Simulation summary

Task: estimate the optB86b-vdW result for NbWS₃Se [P3m1] (+2% uniaxial strain along [11-20], other dimensions held).
Answer: electronic DOS in a window of about ±0.2 eV centered on the Fermi energy 0.458 states/eV per atom

Q: What does PBEsol give for MnAl3 [Pm-3m]?
A: The electronic DOS in a window of about ±0.2 eV centered on the Fermi energy is 0.520 states/eV per atom, the mean Fermi velocity ⟨vF⟩ is 4.282 10⁵ m/s, the spin polarisation of the electronic states near the Fermi level is -35.47 %, the modulus of rigidity (Hill average) is 72.69 GPa, the polycrystalline Young's modulus (Hill) is 181.2 GPa and the stiffness matrix element C11 is 196.3 GPa.

Task: estimate the PBE+D3(BJ) result for WVS₄ [P6̄m2].
Answer: electronic DOS in a window of about ±0.2 eV centered on the Fermi energy 0.312 states/eV per atom, spin polarisation of the electronic states near the Fermi level -36.20 % and maximum atom-resolved spin moment 0.678 μ_B

Q: What does LDA (VWN) give for SrMn₂As₂ [P3̄m1] (+2% biaxial strain in the (0001) plane) (remark: not the ground state)?
A: The electronic DOS in a window of about ±0.2 eV centered on the Fermi energy is 0.851 states/eV per atom, the spin polarisation of the electronic states near the Fermi level is -19.78 % and the maximum atom-resolved spin moment is 2.354 μ_B.
In experiments on unstrained SrMn2As2 (trigonal CaAl2Si2-type, P-3m1), the ordered moment is 3.6 μB (for Mn, neutron diffraction).

Q: What does r2SCAN give for CrB-type HfAl?
A: The electronic DOS in a window of about ±0.2 eV centered on the Fermi energy is 0.514 states/eV per atom, the mean Fermi velocity ⟨vF⟩ is 5.194 10⁵ m/s and the melting point is 1841 K.
When it is measured, the melting point is 2073 K (congruent melting point from the assessed Al-Hf phase diagram).

Task: estimate the PBEsol result for Ni₄AgCuSn₂ [R3̄m].
Answer: electronic DOS in a window of about ±0.2 eV centered on the Fermi energy 0.564 states/eV per atom

Task: estimate the GFN1-xTB (tight binding) result for TaSi₃C₄ [P3m1].
Answer: electronic DOS in a window of about ±0.2 eV centered on the Fermi energy 0.457 states/eV per atom, modulus of rigidity (Hill average) 78.83 GPa, polycrystalline Young's modulus (Hill) 206.2 GPa, stiffness matrix element C11 310.0 GPa, stiffness matrix element C12 125.2 GPa and stiffness matrix element C13 92.64 GPa

Q: What does PBEsol give for LuPtIn₂ [P4/mmm]?
A: The electronic DOS in a window of about ±0.2 eV centered on the Fermi energy is 0.536 states/eV per atom and the mean Fermi velocity ⟨vF⟩ is 6.964 10⁵ m/s.

Task: estimate the rev-vdW-DF2 result for PtSn4 [Ccce] (+1.5% biaxial strain in the (001) plane, other dimensions held).
Answer: electronic DOS in a window of about ±0.2 eV centered on the Fermi energy 0.367 states/eV per atom and average in-plane stress (tensile positive) 2.057 GPa

Task: estimate the LDA result for Cd₃CTe [Pmmm].
Answer: electronic DOS in a window of about ±0.2 eV centered on the Fermi energy 0.242 states/eV per atom

Task: estimate the r2SCAN+rVV10 result for D022 NbAl₃.
Answer: electronic DOS in a window of about ±0.2 eV centered on the Fermi energy 0.114 states/eV per atom

Task: estimate the r2SCAN result for TiPdSi₂ [Pmc2₁] (-1.2% uniaxial strain along [001]).
Answer: electronic DOS in a window of about ±0.2 eV centered on the Fermi energy 0.380 states/eV per atom, strain energy 0.538 meV per atom and stress along the uniaxial loading direction (positive for tension) -1.074 GPa